DFT results

Calculations on Ti4Ru5Al (P4/mmm) (-2.4% uniaxial strain along [100]) with GGA-PBEsol yield a density of states within about 0.2 eV of the Fermi level of 0.257 states/eV per atom, an energy relative to the unstrained cell of 10.71 meV/atom and a uniaxial stress, positive in tension of -9.957 GPa.

Calculations on Co8Sn (I4/mmm) (spins ferromagnetic) with GGA-PBEsol yield an energy of formation of 0.02 eV per atom.

With RPA@r2SCAN, we obtain for CaPt3Si2 (P6/mmm) an energy of formation of -0.80 eV per atom.

With PET-OMat-S (machine-learned potential), we obtain for Ag5Pd3 (Amm2) (remark: without LO-TO splitting) a top optical phonon of 182 cm⁻¹.

With PET-MAD-S 1.6 (machine-learned potential), we obtain for Na2SnF6 (P-31m) a volume of 13.4 Å³ per atom.

With GGA-PBEsol, we obtain for Cs2PtF6 (P-3m1) a volume of 18.4 Å³ per atom.

With AM05, we obtain for Ru2CoAl2 (I4/mmm) a density of states within about 0.2 eV of the Fermi level of 0.855 states/eV per atom, a spin polarisation near the Fermi level of -30.62 % and a largest spin moment on one atom of 1.903 μB.

Calculations on InGa2AlSb4 (Aem2) with GGA-PBEsol yield a volume of 30.2 Å³ per atom.

Calculations on PuIr2Si2 (P4/nmm) (+2.25% uniaxial strain along [110]) with HSE (remark: not the ground state) yield a net moment of 1.02 μB per atom.

Calculations on BaSr2O3 (C2/m) with HSE yield an energy of formation of -2.67 eV per atom.

With HSE, we obtain for CrSbO4 (Cmmm) a net moment of 0.50 μB per atom.

Calculations on Mn6Te5S (R3) (-0.8% uniaxial strain along [11-20]) with HISS yield a calculated smallest direct gap of 1.987 eV and a largest spin moment on one atom of 4.619 μB.

As measured, Zr9Pd11 (I4/m) at ambient pressure has a = 10.31, c = 6.94 Å. Calculations on Zr9Pd11 (I4/m) (at 4 GPa) with r²SCAN yield a lattice constant a of 10.30 Å, a lattice constant c of 6.764 Å, a density of 9.209 g/cm³ and a mean distance to the nearest neighbour of 2.751 Å.

With PET-OMat-S (machine-learned potential), we obtain for PdCu4Ag2In2 (C2/m) a shear modulus (Hill average) of 22.91 GPa, a Young's modulus (Hill average) of 64.02 GPa, a Poisson's ratio (Hill average) of 0.397, a longitudinal speed of sound in a polycrystal of 3.770 km/s, a transverse speed of sound in a polycrystal of 1.556 km/s and an elastic Debye temperature of 209.3 K.

Calculations on C2H4N2Se2 (P21/c) (on the lattice of C2H4N2S2) with HSE06+D3 yield a mean distance to the nearest neighbour of 1.206 Å and a mean distance from the Se site to its first shell of neighbours of 1.796 Å.

Calculations on RhPd7 (Fm-3m) with GGA-PBEsol (remark: without LO-TO splitting) yield a top optical phonon of 242 cm⁻¹.

With r²SCAN, we obtain for In5AlGa2PAs7 (Pm) (-4.5% biaxial strain in the (100) plane) an energy relative to the unstrained cell of 44.41 meV/atom and a mean in-plane stress, positive in tension of -6.167 GPa.

With r²SCAN, we obtain for ordered Mo0.5W0.5O3 (P4mm) (-2% biaxial strain in the (001) plane) an energy relative to the unstrained cell of 14.29 meV/atom and a mean in-plane stress, positive in tension of -7.779 GPa.

Calculations on Au5SnAs2 (Immm) with HSE12s yield a calculated band gap of 0.00 eV.

Calculations on Zn4HgO5 (C2/m) with r²SCAN yield a mean distance from the Zn site to its 6 nearest neighbours of 2.184 Å.

Calculations on Eu4MgIn3 (R-3m) with GGA-PBEsol (remark: without LO-TO splitting) yield a top optical phonon of 175 cm⁻¹.

With GGA-PBEsol, we obtain for Mg2Zn5O7 (Imm2) a volume of 11.8 Å³ per atom.

Calculations on Pb2SnTiO6 (P4/mmm) with GGA-PBEsol yield a volume of 12.8 Å³ per atom.

With SevenNet-0 (machine-learned potential), we obtain for Gd3O2F4 (I4/mmm) a volume of 13.3 Å³ per atom.

With r²SCAN, we obtain for TaV2Nb2Si10 (I4/mmm) (at 2.5 GPa) a change in volume of -1.336 %.

Calculations on B4N3P (Amm2) with rSCAN (remark: doubtful: it includes the strain energy of another functional's geometry) yield an energy of formation of -0.60 eV per atom.

Calculations on K2CaHfSe4 (P2/m) with r²SCAN yield a calculated band gap of 1.27 eV.

Calculations on Ca2AuP (R3m) with r²SCAN (remark: doubtful) yield a hole mass (harmonic mean over directions) of 1.154 m_e.

Calculations on FeCo7 (Cmmm) with GGA-PBEsol yield a net moment of 1.71 μB per atom.

With GGA-PBEsol, we obtain for Sc3Pb7 (Cmmm) (remark: without LO-TO splitting) a top optical phonon of 171 cm⁻¹.

Calculations on Ge8SiC7 (P3m1) (+0.8% biaxial strain in the (0001) plane) with rev-vdW-DF2 yield a density of states within about 0.4 eV of the Fermi level of 0.250 states/eV per atom, an energy relative to the unstrained cell of 1.402 meV/atom and a mean in-plane stress, positive in tension of 1.902 GPa.

With DFT-LDA, we obtain for epsilon-FeSi-type NiSi a density of states within about 0.2 eV of the Fermi level of 0.337 states/eV per atom.